Simulation summary

Crystal; Space group; System; lab value; Functional; Remark; Highest phonon wavenumber at q = 0 (without LO–TO splitting) [cm⁻¹]
La3As2P; P-3m1; -; -; DFT (PBEsol); without LO-TO splitting; 245
Zn7S3Te4; Imm2; shear strain of +1.5% between the [001] and [100] directions; -; DFT (PBEsol); without LO-TO splitting; 322
ZrZnGa2; P4/mmm; -; -; PET-OMat-S (machine-learned potential); without LO-TO splitting; 231
antifluorite Li2O; -; (110)-plane biaxial strain: +0.8%; unstrained Li2O (antifluorite, Fm-3m): highest zone-centre phonon 520 cm⁻¹ (powder, Raman spectroscopy); DFT (PBEsol); without LO-TO splitting; 532
Ba2ZrPtO6; Fm-3m; -; -; DFT (PBEsol); without LO-TO splitting; 780
HfN; P63/mmc; -; -; PET-OMAD-S (machine-learned potential); without LO-TO splitting; 634
CdSnSe2; P4/mmm; -; -; r2SCAN meta-GGA; without LO-TO splitting; 124
BSH; P21/m; -; -; r²SCAN+D3(BJ); without LO-TO splitting; 2667
InAl5As3P3; P3m1; (0001)-plane biaxial strain: -3%; -; r2SCAN meta-GGA; without LO-TO splitting; 478
ZrTiAu; I4mm; -; -; HSE06 hybrid DFT; without LO-TO splitting; 274
Ba2RuRhGe2; P-4m2; -; -; BEEF-vdW; without LO-TO splitting; 235
Hf3PtSe8; P-3m1; biaxially strained by +1.6% in the (0001) plane, cell otherwise fixed; -; rVV10; without LO-TO splitting; 213
LuPd4In; F-43m; on the lattice of LuCu4In; -; SevenNet-0 (machine-learned potential); without LO-TO splitting; 421
post-perovskite MgSiO3; -; shear strain of +1.12% between the [010] and [100] directions; unstrained MgSiO3 (R-3): highest zone-centre phonon 802 cm⁻¹ (powder, 293 K, Raman spectroscopy); DFT (PBEsol); without LO-TO splitting; 803
ordered Mg0.2Cd0.4Hg0.4S; Imm2; -; -; r2SCAN meta-GGA; without LO-TO splitting; 353
L12 TiAl3; Pm-3m; +1% biaxial strain in the (001) plane, other dimensions held; -; r2SCAN meta-GGA; without LO-TO splitting; 350
VCo3Ga2; P4/mmm; -; -; HSEsol; without LO-TO splitting; 337
MoNi2Al; P4/mmm; -; -; HSE06 hybrid DFT; without LO-TO splitting; 333
PbHgS2; Pmc21; -; -; r2SCAN meta-GGA; without LO-TO splitting; 297
AgZnAsO4; I-4; +1.5% biaxial strain in the (001) plane; -; DFT (PBEsol); without LO-TO splitting; 787
BaMoF6; R-3m; -; -; WC; without LO-TO splitting; 615
fluorite-type SrCl2; Fm-3m; -2.4% [110] uniaxial strain; -; HSE06+D3; without LO-TO splitting; 186
WP2; C2/m; +1.5% uniaxial strain along [100]; unstrained WP2 (C2/m): highest zone-centre phonon 508 cm⁻¹ (single crystal, Raman scattering); DFT (PBEsol); without LO-TO splitting; 471
AlB4P3As2; R3m; pressure: 6 GPa; -; r2SCAN meta-GGA; without LO-TO splitting; 800
AgSO4; P-1; -; AgSO4 (beta, monoclinic CuSO4-related, P21/c): highest zone-centre phonon 1184 cm⁻¹ (powder, Raman spectroscopy); MACE-MPA-0 (machine-learned potential); without LO-TO splitting; 964
ScSbSe; I4/mmm; -; -; DFT (PBEsol); without LO-TO splitting; 221
Sr2ZnPAs; Cmc21; -; -; r2SCAN meta-GGA; without LO-TO splitting; 261
ordered Cd0.5Hg0.25Zn0.25Te; P3m1; shear strain of +4.5% between the [0001] and [11-20] directions; -; PET-OMAD-S (machine-learned potential); without LO-TO splitting; 178
cinnabar CdTe; -; (10-10)-plane biaxial strain: +1.2%; unstrained CdTe (F-43m): highest zone-centre phonon 141 cm⁻¹ (Raman scattering); Stillinger-Weber (force field); without LO-TO splitting; 141
RuSn2; I4/mcm; biaxially strained by +1.6% in the (100) plane, cell otherwise fixed; -; r2SCAN meta-GGA; without LO-TO splitting; 210
Na2SiSeO6; R3; same cell size and shape as Na2SiTeO6; -; DFT (PBEsol); without LO-TO splitting; 717
Cs3SO4F; P-43m; -; -; SevenNet-l3i5 (machine-learned potential); without LO-TO splitting; 1015